Formula, Symmetry, Functional, Result, measured
Na2ZnPb, Cmcm, r2SCAN+rVV10, atomic volume 26.5 Å3/atom, -
Tc2OsC, #187, anisotropic Eliashberg theory in r2SCAN, superconducting transition temperature from anisotropic Eliashberg theory with the r2SCAN functional 0.6 K, -
CaMgTi2O6, #148, r²SCAN, formation energy from the elements -3.31 eV atom⁻¹, -
Cs2As3, Fmmm, HSE, calculated band-gap energy 0.91 eV, -
Bi2Te3, #160, r2SCAN with spin-orbit coupling, VB-edge spin splitting Δv from r2SCAN 41 meV; conduction-band-edge spin splitting calculated with r²SCAN 0.000 meV; r2SCAN Rashba coefficient αR at the CBM 0.03 eV Å; valley splitting at the valence band maximum (r2SCAN) 0.000 meV, -
InSb-I, -, GGA-PBEsol, formation energy from the elements -0.08 eV atom⁻¹, "formation enthalpy = -30.5 kJ/mol, or -0.158 eV/atom"
half-Heusler LiMgAs, -, r2SCAN+rVV10, atomic volume 19.4 Å3/atom, -
Na2Pd, I4/mcm, r²SCAN, calculated band-gap energy 0.00 eV, -